KSmS2 (R-3m): calculated and measured properties

Lattice constant c
- calculated, PBEsol: 21.57 Å
- measured: 21.76 Å (α-NaFeO2 type, X-ray diffraction)

Lattice constant a
- calculated, PBEsol: 4.108 Å
- measured: 4.107 Å (α-NaFeO2 type, X-ray diffraction)

Volume
- calculated, r2SCAN+rVV10: 26.62 Å³/atom
- calculated, r2SCAN: 27.09 Å³/atom
- calculated, SCAN+rVV10: 26.67 Å³/atom
- calculated, PBEsol: 26.27 Å³/atom
- calculated, HSE06: 27.09 Å³/atom
- calculated, MACE-MPA-0 (machine-learned potential): 27.51 Å³/atom
- calculated, PBE: 27.44 Å³/atom
- measured: 26.78 Å³/atom (293 K, diffraction)